PdTiGe (P$\bar{6}$2m, no. 189), uniaxial strain ε = +1% along [1$\bar{1}$00] by HSE06 -> theoretical bandgap 0.00 eV
Sc6TeO12 (R-3), at 8 GPa by evGW@r2SCAN -> theoretical bandgap 7.04 eV
Al$_{3}$Co$_{4}$Ni$_{2}$ (P$\bar{3}$m1, no. 164), lattice fixed to that of Ti$_{2}$Co$_{4}$Al$_{3}$ by r2SCAN+rVV10 -> theoretical bandgap 0.00 eV
strontium hexafluorosilicate (R$\bar{3}$, no. 148), lattice fixed to that of SrGeF$_{6}$ by HSE06 (remark: doubtful) -> theoretical bandgap 9.20 eV
Al$_{7}$Ni$_{2}$Nb$_{2}$Ta (Cm, no. 8), uniaxial strain ε = +3% along [010] by HSE06 -> theoretical bandgap 0.00 eV
Ga$_{2}$ZrHf (I$\bar{4}$m2, no. 119) by r2SCAN -> theoretical bandgap 0.00 eV
Nb (Im-3m), -2% uniaxial strain along [001] by HSE06 -> theoretical bandgap 0.00 eV [lab value: unstrained Nb (Im-3m): band gap = 0 eV (a metal, no gap)]
LaTaO4 (Pbca), -2.4% biaxial strain in the (001) plane by r2SCAN -> theoretical bandgap 3.25 eV
AsSbSeTe$_{2}$ (R3m, no. 160) by vdW-DF-cx (remark: doubtful: the gap is so narrow that the bands may be crossed or inverted) -> theoretical bandgap 0.13 eV
C$_{5}$H$_{8}$NO$_{3}$PTe (P2$_{1}$/c, no. 14) by r2SCAN+D3(BJ) -> theoretical bandgap 1.94 eV
Cd$_{8}$IrCu$_{3}$ (Pm$\bar{3}$m, no. 221) by r2SCAN -> theoretical bandgap 0.00 eV
AlFe$_{14}$Ge (Cmmm, no. 65) by GAM -> theoretical bandgap 0.00 eV
C$_{8}$H$_{6}$Se$_{2}$ (P2$_{1}$/c, no. 14) by B1WC -> theoretical bandgap 3.39 eV
Mo$_{3}$HfSe$_{2}$Te$_{6}$ (P3m1, no. 156) by BEEF-vdW -> theoretical bandgap 0.00 eV
SnCrSrBaO$_{6}$ (F$\bar{4}$3m, no. 216), under biaxial strain of +3% in the (001) plane by HSE03 -> theoretical bandgap 0.00 eV
GaHg$_{2}$NaSe$_{3}$S (Cm, no. 8) by HSE06 -> theoretical bandgap 1.23 eV
Po$_{3}$AsP (P2/c, no. 13), under biaxial strain of +2.25% in the (100) plane by HSE12s -> theoretical bandgap 0.00 eV
SO2 (Aea2), -2% uniaxial strain along [010] by GW (G₀W₀@r2SCAN) -> theoretical bandgap 6.96 eV
zinc blende magnesium selenide by r2SCAN -> theoretical bandgap 3.34 eV [lab value: band gap = 4.0 eV (zincblende)]
AuPdV$_{2}$S$_{4}$ (P312, no. 149) by r2SCAN -> theoretical bandgap 0.00 eV
Sn$_{6}$NO (R$\bar{3}$, no. 148), lattice fixed to that of V$_{6}$NO by HSE06 -> theoretical bandgap 0.00 eV
Mg2HgZnSeTe3 (Pmm2) by HSE06 -> theoretical bandgap 1.78 eV
corundum-type vanadium sesquioxide, uniaxial strain ε = +3% along [11$\bar{2}$0] by PBEsol+DMFT -> theoretical bandgap 0.00 eV [lab value: unstrained V2O3 (monoclinic, antiferromagnetic insulator, C2/c): band gap = 0.75 eV (single crystal, optical conductivity)]
1T-ZrTe2 (P-3m1), +0.8% uniaxial strain along [1-100] by LDA -> theoretical bandgap 0.00 eV